First-principles data

HgCoPb2O4 in P4/mmm was studied in rVV10, where its mean density of states in a window of roughly ±0.2 eV centred on EF equals 0.565 states/eV per atom, its DOS spin polarization near EF equals -50.11 % and its maximum spin magnetic moment on a single atom equals 1.133 μB.
manganese(II) bromide (MnBr2) in C2/m (1.5 GPa) was studied in rev-vdW-DF2, where its net spin moment equals 0.0 μB per atom.
MnFe3 in P4/mmm was studied in r2SCAN meta-GGA (remark: doubtful: the cell isn't fully relaxed), where its net spin moment equals 2.7 μB per atom.
Within HSE06@PBE, AgBiSeTe in R3m (+2.4% biaxial strain in the (11-20) plane) is found to have a computed VBM–CBM gap of 1.0 eV.
1T-SnSe2 in P-3m1 (+2% biaxial strain in the (0001) plane) was studied in r²SCAN+rVV10, where its E_strained − E_unstrained equals 7.867 meV per atom and its mean biaxial stress (tension positive) equals 2.346 GPa.
Experiment gives Cd0.5Zn0.5S0.5Se0.5 (wurtzite, P63mc) a band gap of 2.43 eV (film, 300 K, optical transmission). Within DFT-LDA, ZnCdSSe in P3m1 (uniaxial [0001] strain of +1.2%) is found to have a computed minimum direct energy gap of 0.422 eV.
Janus SnSSe in P3m1 was studied in PBE+D3(BJ), where its D_calc equals 5.292 g/cc, its mean nearest-neighbour (NN) spacing equals 2.643 angstrom, its unit cell dimension a equals 3.753 angstrom, its c-axis length equals 5.909 angstrom and its Sn-site bond length averaged over the 6 nearest neighbours equals 2.657 angstrom.
cubic cesium lead bromide was studied in HSE06@PBE, where its computed VBM–CBM gap equals 2.3 eV.